r2SCAN+rVV10 run on CaAuBi in F-43m finished: modulus of rigidity = 29 GPa, Young's modulus = 75 GPa
DFT-r2SCAN run on La2Ni6Be11 in R-3m finished: modulus of rigidity = 56.1 GPa, Young's modulus = 146 GPa
DFT-r2SCAN run on NiBeAl in Pnma finished: modulus of rigidity = 89 GPa, Young's modulus = 223 GPa
DFT-r2SCAN run on Lu2NiSi3 in C2221 finished: modulus of rigidity = 75 GPa, Young's modulus = 187 GPa
r2SCAN+rVV10 run on Rb2Se2 in P-62m finished: modulus of rigidity = 8 GPa, Young's modulus = 20 GPa
DFT-PBE run on Ru5IrSi4 in P4/mmm, no spin finished: modulus of rigidity = 125 GPa, Young's modulus = 326 GPa
DFT-PBE run on hexagonal ReB2 finished: modulus of rigidity = 273.4 GPa, Young's modulus = 647 GPa; vs measured: shear modulus 273 GPa (hexagonal ReB2 type, 295 K, resonant ultrasound spectroscopy), Young's modulus 712 GPa (polycrystal, nanoindentation)
DFT-r2SCAN run on Ta4V5Cr3 in P-6m2 finished: modulus of rigidity = 85 GPa, Young's modulus = 226 GPa
r2SCAN+rVV10 run on PbBiO2I in I4mm finished: modulus of rigidity = 29 GPa, Young's modulus = 72 GPa
r2SCAN+rVV10 run on cubic perovskite CsHgF3 finished: modulus of rigidity = 20 GPa, Young's modulus = 54 GPa
DFT-r2SCAN run on HfPtGa5 in P4/mmm finished: modulus of rigidity = 34 GPa, Young's modulus = 92 GPa
DFT-r2SCAN run on zircon-type ScPO4 in I41/amd finished: modulus of rigidity = 88 GPa, Young's modulus = 226 GPa